According to PET-OMat-S (machine-learned potential), a neutral interstitial hydrogen atom in trigonal TiS₂ (titanium disulphide) (P-3m1, No. 164) (27-site supercell, μ_S at the S-rich limit) (remark: doubtful: it includes the strain energy of another functional's geometry) has an E_form of 0.30 eV. At the DFT-PBEsol level, neutral antisite indium on the gallium sublattice in cubic ordered In₀.₅Ga₀.₅ (Pm-3m, No. 221) (supercell of 32 atoms) shows an average outward breathing displacement of the defect's nearest neighbours of 0.095 Å and a largest displacement magnitude among host-lattice atoms of 0.095 Å. At the HSE03 level, AlGaO3 (R3c) shows a theoretical band gap of 5.53 eV. Experimentally, AlGaO3 (alloy, R-3c) has a band gap of 6.45 eV (film, XPS energy-loss onset). At the rev-vdW-DF2 level, hexagonal NbWTe₄ (P-6m2, No. 187) shows an average DOS within approximately ±0.4 eV of the Fermi level of 0.475 states/eV per atom.